Ba2LaAu (110) [P4mm, #99] (11.1 Å film) was studied in HSE, where its computed VBM–CBM gap equals 0.00 eV.
TaNb3Pt5 [Imm2] was studied in r²SCAN, where its volumetric mass density equals 16.23 g/cm^3, its average nearest-neighbor distance equals 2.775 Å, its a-axis length equals 3.842 Å, its unit-cell parameter b equals 8.717 Å, its c-axis lattice parameter equals 8.768 Å and its average distance from Ta to its 12 nearest neighbors equals 2.856 Å.
Within GGA-PBEsol, K2CdGeSe3S [Cm] is found to have a mh* (harmonic average over directions) of 0.870 m_0 and a mixing enthalpy with respect to I-42m K2CdGeSe4 and I-42m K2CdGeS4 of 3.054 meV atom⁻¹.
Within r²SCAN, Hf2MnIr (110) [P4/mmm, #123] (9.0 Å film) is found to have an E_vac − EF of 4.17 eV.
CrPdAs [P-62m, #189] was studied in GGA-PBEsol, where its a-axis length equals 6.477 Å, its c-axis lattice parameter equals 3.648 Å, its volumetric mass density equals 8.770 g/cm^3, its average nearest-neighbor distance equals 2.459 Å and its closest atom–atom distance equals 2.414 Å.
Mn4CuAl5 (110) [P4/mmm, #123] (5.8 Å film) was studied in HSE (remark: doubtful: it includes the strain energy of another functional's geometry), where its surface energy per unit area equals 1.27 J m-2.
B2 TiRu was studied in vdW-DF3-opt1, where its DOS within ~0.4 eV of EF equals 0.304 states/eV per atom.
Within GGA-PBEsol, a neutral B vacancy (site 2 of 2) in InB4Sb5 [Cm] (30-atom cell, from the pure elements) is found to have a formation energy of 0.07 eV.
A 2D sheet of VSn2S5Se [Cm, #8] (2 layers) was studied in vdW-DF, where its DOS within ~0.2 eV of EF equals 0.292 states/eV per atom, its electron spin polarization in an energy window around EF equals 84.65 % and its largest atomic spin magnetic moment equals 1.134 μ_B.
Sr2AuN (11-20) [R3m, #160] (3.8 Å film) was studied in GGA-PBEsol, where its computed direct band gap equals 0.715 eV.
A neutral Br vacancy (site 3 of 3) in ZrIBr2 [Amm2] (32-atom cell) was studied in vdW-DF2, where its computed electronic gap between occupied and empty levels equals 0.000 eV.
TiHf2NbO8 (100) [Cmmm, #65] (10.1 Å film) was studied in optB88-vdW, where its DOS within ~0.2 eV of EF equals 0.271 states/eV per atom, its electron spin polarization in an energy window around EF equals 85.02 % and its largest atomic spin magnetic moment equals 0.804 μ_B.
Within r²SCAN+SOC, Ba3SrMg8 [P3m1, #156] is found to have a DOS within ~0.4 eV of EF of 0.752 states/eV per atom.
Ti4InSnC2 (11-20) [P-6m2, #187] (4.7 Å film) was studied in HSE, where its computed VBM–CBM gap equals 0.00 eV.
Within rVV10, lead iodide (PbI2) [Cmc2_1, #36] is found to have a computed VBM–CBM gap of 1.98 eV. In experiments on PbI2 (P-3m1), the band gap is 2.55 eV (a direct gap, at about 4 K, from the exciton series).
EuZn2SiGe [Cmcm, #63] was studied in r²SCAN (remark: doubtful: it includes the strain energy of another functional's geometry), where its E_f equals -0.43 eV/atom.